{"compound": "barium aluminum fluoride (BaAlF₅)", "space_group": "P2₁/c, #14", "method": "r²SCAN + SOC", "valence-band spin splitting Δ_v [meV]": 0.00, "valence-band linear Rashba/Dresselhaus spin-splitting coefficient [eV Å]": 0.00, "CB spin splitting [meV]": 0.00, "conduction-band spin-splitting coefficient α [eV Å]": 0.00}
{"compound": "barium calcium chloride (Ba₂CaCl₆)", "space_group": "Immm, #71", "method": "r²SCAN + SOC", "valence-band spin splitting Δ_v [meV]": 0.00, "valence-band linear Rashba/Dresselhaus spin-splitting coefficient [eV Å]": 0.00, "CB spin splitting [meV]": 0.00, "conduction-band spin-splitting coefficient α [eV Å]": 0.00}
{"compound": "TaMn4Ni15", "space_group": "P4/mmm", "method": "DFT-r2SCAN", "ΔE_f [eV atom⁻¹]": -0.2}
{"compound": "SiS₂", "space_group": "P2₁/c, #14", "method": "r²SCAN+rVV10", "elastic constant C11 [GPa]": 24.5, "elastic constant C12 [GPa]": 10.6, "elastic constant C13 [GPa]": 2.1, "elastic constant C22 [GPa]": 23.0, "elastic constant C23 [GPa]": 11.6, "elastic constant C33 [GPa]": 57.3}
{"compound": "PdPt5Bi", "space_group": "P4/mmm", "method": "DFT-r2SCAN", "interband part of Im ε(ω) at a photon energy of 0.5 eV": 148, "interband part of Im ε(ω) at a photon energy of 0.75 eV": 73, "interband part of Im ε(ω) at a photon energy of 1 eV": 49, "interband part of Im ε(ω) at a photon energy of 1.25 eV": 44, "interband part of Im ε(ω) at a photon energy of 1.5 eV": 31, "interband part of Im ε(ω) at a photon energy of 2 eV": 23}
{"compound": "C₁₄H₈BrFe₂NO₆S₂", "space_group": "P1̄, #2", "method": "r²SCAN+rVV10", "cell volume per atom [Å³ per atom]": 13}
{"compound": "lithium tantalum oxide (LiTaO₂)", "space_group": "P6₃/mmc, #194", "method": "r²SCAN shifted to the HSE06 gap", "RI at 589 nm (polarization ⊥ c)": 3.17, "c-axis refractive index at 589 nm": 2.10}
{"compound": "niobium manganese gallium carbide (Nb₂Mn₄Ga₃C₃)", "space_group": "C2/c, #15", "method": "DFT-r2SCAN", "EFG V_zz (Nb) [×10²¹ V/m²]": -0.85, "EFG asymmetry parameter η at the Nb site": 0.88, "Nb NQCC (absolute value) [MHz]": 6.61, "max. NQR freq. (Nb) [MHz]": 1.03}
{"compound": "HfRuP", "space_group": "Pnma", "measured": "HfRuP (P-62m): band gap = 0 eV (a metal, no gap)", "method": "DFT-r2SCAN", "calculated E_gap [eV]": 0.0}
{"compound": "MgRu2Sb2", "space_group": "I4/mmm", "method": "DFT-r2SCAN", "real part of the dielectric function at 633 nm": 3.9, "imaginary part of the dielectric function at 633 nm": 20}
{"compound": "BaAg3Sn2", "space_group": "C2/m", "system": "119Sn Mössbauer spectrum", "method": "DFT-r2SCAN", "mean isomer shift δ with respect to CaSnO₃ or SnO₂ [mm/s]": 2.01}
{"compound": "indium chromium telluride (InCrTe₂)", "space_group": "R3m, #160", "method": "r²SCAN + SOC", "MCA constant [MJ/m³]": 0.81, "magnetic anisotropy ΔE [meV per magnetic atom]": 0.55}